Within DFT-PBEsol, Hf2WSi6 (C222) is found to have a Debye temperature from elastic constants of 518.5 K.

Within DFT-PBEsol, rhombohedral FrYSe₂ (R3̄m, rhombohedral) is found to have a formation energy per atom of -1.7 eV/atom.

Within optB88-vdW, ZrMoS4 (Pmmn) (remark: without LO-TO splitting) is found to have a highest phonon wavenumber at q = 0 (without LO–TO splitting) of 379 1/cm.

Measurements on YAg (Pm-3m) find a = 3.61 Å (diffraction). CsCl-type YAg was studied in DFT-PBEsol, where its a-axis length equals 3.581 Å, its mass density equals 7.115 g/cm³, its nearest-neighbor distance averaged over all atoms equals 3.101 Å and its average distance between Y and its 8 nearest neighbours equals 3.101 Å.

Within DFT (LDA), L12 VRh₃ is found to have a near-Fermi-level density of states (DOS, window half-width ≈ 0.4 eV) of 0.765 states/eV per atom.

Within DFT-PBEsol, monoclinic BaSrZnTeO₆ (Cm, monoclinic) is found to have a mean atomic volume of 13 Å³/atom.

Sr2P (I41/amd) was studied in DFT-r2SCAN, where its mean atomic volume equals 41 Å³/atom.

Within DFT-PBEsol, cubic W₂MnRu (Fm3̄m, cubic) (remark: doubtful) is found to have a Fermi-surface average of vF of 2.911 10⁵ m/s.

Within GAM, RbIrSe2 (R-3m) (remark: without LO-TO splitting) is found to have a highest phonon wavenumber at q = 0 (without LO–TO splitting) of 192 1/cm.

monoclinic C₂H₃AgClN (P2₁/m, monoclinic) (at 6 gigapascals) was studied in DD-RSH-CAM, where its calculated smallest direct gap equals 5.314 eV.

Within Stillinger-Weber (force field), Cd2Zn3S2Te3 (R3m) (+1.6% biaxial strain in the (0001) plane) is found to have a frequency of the lowest Γ-point optical mode (negative values denote imaginary frequencies) of 36.14 1/cm.

Within DFT-r2SCAN, tetragonal ordered AlP₀.₇₅As₀.₂₅ (I4̄2m, tetragonal) (under uniaxial strain of +2.4% in the [001] direction) (remark: without LO-TO splitting) is found to have a highest phonon wavenumber at q = 0 (without LO–TO splitting) of 430 1/cm.

trigonal Sc₃Zn₂Ga (P3̄m1, trigonal) was studied in DFT-PBEsol, where its mean atomic volume equals 18 Å³/atom.

orthorhombic ordered Al₂S₂Te₀.₅Se₀.₅ (Imm2, orthorhombic) was studied in DFT-r2SCAN, where its mass density equals 2.920 g/cm³, its nearest-neighbor distance averaged over all atoms equals 2.312 Å, its a-axis length equals 6.890 Å, its length of lattice vector b equals 7.091 Å, its unit-cell parameter c equals 10.31 Å and its mean distance d_avg of the 4 nearest atoms from the Al site equals 2.338 Å.

Within MACE-MPA-0 (machine-learned potential), trigonal Ag₂AsGaO₄ (P3̄m1, trigonal) is found to have a mean atomic volume of 14 Å³/atom.

Measurements on unstrained ZnS (F-43m) find a volume of 19.09 Å³/atom (diffraction). sphalerite (zinc sulphide) (under uniaxial strain of -2% in the [001] direction) was studied in SCAN+rVV10, where its mean atomic volume equals 19 Å³/atom.